At the DFT-r2SCAN level, a (10-13) slab of BaPdHg [P6$_3$/mmc, No. 194] shows a specific surface energy of 0.60 J m-2.
According to DFT-HSE06, Ba$_2$SnP$_2$ [Pnma, No. 62] has a computed smallest valence-to-conduction band separation at the same k-point of 1.17 eV.
According to a hybrid's calculation of manganese's light (HSE06 ΔSCF on r2SCAN+U's structure, scaled to measurement), CaHPO$_4$ (dibasic calcium phosphate) [Cc, No. 9] has a Mn²⁺ photoluminescence (PL) energy of 2.42 eV.
According to r2SCAN+rVV10, a (100) slab of SrIr$_3$B [Pm-3m, No. 221] has a workfunction of 2.73 eV.
According to r2SCAN+rVV10, a (001) slab of αII-vanadium oxyphosphate has an ionization potential (semilocal DFT) of 8.90 eV and a semi-local DFT electron affinity (EA) of 6.56 eV.
According to DD-r2SCANH, Li$_2$Si$_2$O$_5$ (lithium disilicate) [Ccc2, No. 37] has a minimum direct energy gap less the fundamental gap with the dielectric-dependent hybrid DD-r²SCANH of 0.12 eV.
At the r2SCAN+rVV10 level, elpasolite Cs$_2$NaScBr$_6$ shows a D$_{calc}$ of 4.08 g/cm³, an energy above the lowest-energy combination of other phases of -12 meV per atom and a cohesive energy of 3.61 eV atom⁻¹.
At the DFT-r2SCAN level, LiCaF$_3$ [R3c, No. 161] shows a magnetization M of 0.00 Bohr magnetons per atom.